Computed values

rev-vdW-DF2 gives Ge2As2Te5 [P-3m1] (at 1.5 GPa) a cell parameter a of 4.121 Å, a c of 16.38 Å, a density of 6.431 g cm⁻³, a mean nearest-neighbour distance of 2.897 Å, a minimum first-shell coordination distance d_min of As of 2.847 Å and a maximum distance from As to its first-shell neighbors of 3.006 Å. In experiments on Ge2As2Te5 (trigonal, P-3m1) at ambient pressure, a = 4.084, c = 17.01 Å and the density is 6.3 g/cm³ (X-ray density). PBEsol gives delta-titanium nitride ((111) biaxial strain, ε = +0.8%) a cell parameter a of 4.221 Å, a density of 5.466 g cm⁻³, a mean nearest-neighbour distance of 2.110 Å, a minimum first-shell coordination distance d_min of Ti of 2.110 Å, a maximum distance from Ti to its first-shell neighbors of 2.110 Å and an out-of-plane strain ε⊥ for the (111) orientation of -0.558 %. Measurements on unstrained TiN (Fm-3m) find a = 4.24 Å. Measurements on unstrained TiN (face-centred cubic, Fm-3m) find a density of 5.43 g/cm³. PBE gives gadolinium cuprate [I4/mmm] a cell parameter a of 3.912 Å, a c of 11.97 Å, a density of 8.011 g cm⁻³, a mean nearest-neighbour distance of 2.146 Å, a minimum first-shell coordination distance d_min of Cu of 1.956 Å and a maximum distance from Cu to its first-shell neighbors of 1.956 Å. In the lab, it shows a = 3.892, c = 11.878 Å (295 K, X-ray diffraction). rev-vdW-DF2 gives Si3C2Sn [P3m1] a cell parameter a of 3.082 Å, a c of 10.93 Å, a density of 4.195 g cm⁻³, a mean nearest-neighbour distance of 2.035 Å, a minimum first-shell coordination distance d_min of C of 1.871 Å and a maximum distance from C to its first-shell neighbors of 1.921 Å. PBEsol gives Cu2Mn2AsSb [P4mm] (remark: not the ground state) a cell parameter a of 3.797 Å, a c of 6.320 Å, a density of 7.905 g cm⁻³, a mean nearest-neighbour distance of 2.543 Å, a minimum first-shell coordination distance d_min of Mn of 2.452 Å and a maximum distance from Mn to its first-shell neighbors of 2.870 Å. r²SCAN+D3(BJ) gives Bi2Se (bismuth selenide) [P-3m1] a cell parameter a of 4.199 Å, a c of 24.25 Å, a density of 8.911 g cm⁻³, a mean nearest-neighbour distance of 3.001 Å, a minimum first-shell coordination distance d_min of Bi of 2.934 Å and a maximum distance from Bi to its first-shell neighbors of 3.421 Å. PBEsol predicts that Na6MnCl8 [Fm-3m] has a cell parameter a of 11.15 Å, a density of 2.285 g cm⁻³, a mean nearest-neighbour distance of 2.665 Å, a minimum first-shell coordination distance d_min of Mn of 2.526 Å and a maximum distance from Mn to its first-shell neighbors of 2.526 Å. In experiments on it, a = 11.227 Å (Mg6MnO8 type, powder, 300 K, X-ray and neutron diffraction). PBEsol gives ilmenite cadmium titanate [R-3] ((0001) biaxial strain, ε = -1%) a cell parameter a of 5.189 Å, a c of 15.00 Å, a density of 5.932 g cm⁻³, a mean nearest-neighbour distance of 1.944 Å, a minimum first-shell coordination distance d_min of Cd of 2.211 Å and a maximum distance from Cd to its first-shell neighbors of 2.404 Å. Measurements on unstrained CdTiO3 (ilmenite, R-3) find a = 5.248, c = 14.906 Å (low-temperature form) and a density of 5.8 g/cm³.